HSE06 predicts that CsAcSe<sub>2</sub> (P6<sub>3</sub>/mmc) (+0.8% biaxial strain in the (11-20) plane) has a calculated minimum direct energy gap of 3.480 eV.
r²SCAN0 predicts that Al<sub>3</sub>BP<sub>4</sub> (P-4m2) has a calculated minimum direct energy gap of 2.555 eV.
MS2 predicts that LiZrIrPb (F-43m) (on the lattice of LiZrIrSn) has a calculated minimum direct energy gap of 2.068 eV.
M06 gives Ba<sub>2</sub>SrAs<sub>2</sub> (P-3m1) (-1.5% biaxial strain in the (0001) plane) a calculated minimum direct energy gap of 1.974 eV.
r²SCAN0+SOC predicts that LaSe<sub>2</sub> (Immm) (+2.25% biaxial strain in the (010) plane, other dimensions held) has a calculated minimum direct energy gap of 3.012 eV, a strain energy of 9.652 meV per atom and a mean in-plane stress σ<sub>∥</sub> (positive = tensile) of 2.205 GPa.
PBEsol gives 2H-SiC (P6<sub>3</sub>mc) (+3% shear strain between [1-100] and [0001]) a calculated minimum direct energy gap of 3.847 eV. Measurements on unstrained SiC (cubic, F-43m) find a smallest direct gap of 6.0 eV (300 K).
HSE06 predicts that YAl<sub>2</sub>Ga<sub>2</sub>N<sub>5</sub> (R3m) has a calculated minimum direct energy gap of 3.145 eV.
QSGW gives 1T-HfS2 (P-3m1) (+1% uniaxial strain along [1-100]) a calculated minimum direct energy gap of 3.210 eV.
SCAN+rVV10 predicts that LuIn<sub>2</sub>AuO<sub>6</sub> (P-1) has a calculated minimum direct energy gap of 2.189 eV.
HSE12s predicts that SnSiC (P-3m1) (remark: doubtful) has a calculated minimum direct energy gap of 0.302 eV.
r²SCANh gives SnSi3 (P3m1) (at 1 GPa) a calculated minimum direct energy gap of 0.845 eV.
LDA predicts that Mg3Cd3SeTe5 (P3m1) has a calculated minimum direct energy gap of 1.189 eV.
HSE06 gives YLuV<sub>2</sub>Se<sub>8</sub> (I-4) (+1.5% biaxial strain in the (001) plane) a calculated minimum direct energy gap of 0.884 eV.
HSE06 gives Mg<sub>2</sub>Zn<sub>2</sub>S<sub>3</sub>Se (P3m1) (+1% uniaxial strain along [11-20]) a calculated minimum direct energy gap of 2.912 eV, a strain energy of 0.469 meV per atom and a uniaxial stress (tension positive) of 0.676 GPa.
mTASK gives RbLiCd<sub>3</sub>O<sub>4</sub> (Cm) a calculated minimum direct energy gap of 2.239 eV.
HSE06 predicts that Li<sub>3</sub>LaBi<sub>2</sub> (P-3m1) has a calculated minimum direct energy gap of 1.061 eV.
HISS predicts that Ge<sub>2</sub>BiSbSe<sub>5</sub> (Cm) has a calculated minimum direct energy gap of 0.716 eV.
DD-RSH-CAM gives InMoO<sub>4</sub>F (C2/m) (at 3 GPa) a calculated minimum direct energy gap of 7.421 eV.
HSE06 gives In2Si2O7 (P21/c) a calculated minimum direct energy gap of 4.749 eV.
GLLB-SC gives cristobalite-type AlPO4 (I-4) (+2.25% uniaxial strain along [100], other dimensions held) a calculated minimum direct energy gap of 10.29 eV.
HISS predicts that Cs₂PtCl₂Br₂ (Pmm2, orthorhombic) (-3% biaxial strain in the (001) plane, other dimensions held) has a calculated minimum direct energy gap of 4.080 eV, a strain energy of 6.339 meV per atom and a mean in-plane stress σ<sub>∥</sub> (positive = tensile) of -0.916 GPa.
DD-RSH-CAM gives ZnO (P3m1) (+2.4% biaxial strain in the (0001) plane) a calculated minimum direct energy gap of 3.683 eV. Experimentally, unstrained ZnO (P63mc) has a band gap of 3.2 eV (300 K).
HSE06 gives Ge5Si (I-4m2) a calculated minimum direct energy gap of 1.104 eV.
HISS predicts that La<sub>4</sub>Ti<sub>3</sub>O<sub>12</sub> (R-3) has a calculated minimum direct energy gap of 5.307 eV. Measurements on it find a band gap of 3.9 eV (powder, diffuse reflectance).
revPBE0 gives CdZn3Se2Te2 (Cm) (+3.6% biaxial strain in the (001) plane) a calculated minimum direct energy gap of 2.002 eV.
HSE06 gives CuCNTe (P6<sub>3</sub>mc) a calculated minimum direct energy gap of 2.318 eV.
HSEsol predicts that BaCaBi<sub>2</sub>O<sub>4</sub>I<sub>2</sub> (Amm2) (+2% biaxial strain in the (001) plane) has a calculated minimum direct energy gap of 3.975 eV.
r²SCAN predicts that LaInS<sub>2</sub> (R-3m) has a calculated minimum direct energy gap of 2.308 eV.
HSEsol predicts that Sc<sub>3</sub>AlN<sub>4</sub> (I4/mmm) (+0.5% biaxial strain in the (001) plane) has a calculated minimum direct energy gap of 1.310 eV.
r²SCANh predicts that GeS<sub>2</sub> (Pnnm) has a calculated minimum direct energy gap of 1.315 eV.
DD-r²SCANH gives β-V<sub>2</sub>O<sub>5</sub> (+2.4% biaxial strain in the (001) plane) a calculated minimum direct energy gap of 3.482 eV. Measurements on unstrained V2O5 (Pmmn) find a smallest direct gap of 2.3 eV (powder, diffuse reflectance).
HSE06 gives InGaAlN<sub>3</sub> (Pmm2) a calculated minimum direct energy gap of 2.376 eV.